First-principles data

Crystal & Symmetry & System & measured & Functional & Remark & Result \\
\hline
rhombohedral Li2HfMoO6 & R-3 & - & - & DFT-LDA & - & volume per atom 10.3 Å3/atom \\
rhombohedral dicalcium nitride & R-3m & pressurized to 1.5 GPa & - & MS2 & - & calculated VBM–CBM gap 0.00 eV \\
trigonal Zn6S3SeTe2 & P3m1 & +1.6% (0001) biaxial strain, out-of-plane dimension fixed & - & MACE-MPA-0+D3(BJ) (machine-learned potential) & - & E(ε) − E(0) 4.755 meV per atom; direction-averaged in-plane stress σip (positive for tension) 1.999 GPa \\
hexagonal K5AgSe3 & P-62m & (0001)-plane biaxial strain: +0.75% & - & DFT (PBEsol) & - & (0001) out-of-plane strain -0.015 % \\
tetragonal Ba2LaAg3O6 & P4/mmm & - & - & PW91 & doubtful & average DOS within approximately ±0.4 eV of the Fermi level 0.123 states/eV per atom \\
TiFe & Pm-3m & at 2 GPa & - & DFT (PBE) & doubtful & average DOS within approximately ±0.2 eV of the Fermi level 0.278 states/eV per atom \\
2H-tungsten diselenide & - & - & formation enthalpy -190 kJ/mol (at 298 K) & DFT-LDA & - & ΔHf -0.61 eV/atom \\
hexagonal TaMo2N3 & P-6m2 & - & - & DFT-LDA & - & average DOS within approximately ±0.2 eV of the Fermi level 0.451 states/eV per atom \\
monoclinic Ti2ZrMoSi4 & Pm & +2.4% uniaxial deformation along [100] & - & DFT (PBE) & - & largest Si–ligand distance in the first coordination shell 2.868 Å; average lateral strain -0.598 % \\
Cs4TlF5 & C2/m & - & - & rev-vdW-DF2 & doubtful & electron band mass 1.09 m_e \\
InSe & - & sheet & - & vdW-DF-cx & - & calculated VBM–CBM gap 1.68 eV \\
orthorhombic InGaN2 & Pmc21 & -1% uniaxial deformation along [001] & In0.5Ga0.5N (alloy, wurtzite, P63mc): band gap 1.75 eV (film, 295 K, optical absorption) & HSE06@PBE & - & calculated VBM–CBM gap 1.46 eV \\
dhcp Al & P63/mmc & +3% biaxial strain in the (0001) plane & unstrained Al (Fm-3m): volume 16.60 Å³/atom (diffraction) & r2SCAN meta-GGA & - & volume per atom 16.5 Å3/atom \\
rhombohedral BaSrNI & R3m & - & - & SevenNet-l3i5 (machine-learned potential) & - & bulk elastic modulus 36 GPa \\
CeSb & Fm-3m & +2% biaxial strain in the (001) plane & unstrained CeSb (magnetically ordered phases, Fm-3m): ordered moment 2 μB (for Ce, quoted from earlier experiments) & DFT (PBEsol) & - & Fermi-surface average of vF 0.636 10⁵ m/s; maximum local spin moment 0.746 μB; E(ε) − E(0) 11.74 meV per atom; direction-averaged in-plane stress σip (positive for tension) 2.963 GPa \\
monoclinic Au4N3Br3 & C2 & - & - & DFT (PBE) & - & volume per atom 21.5 Å3/atom \\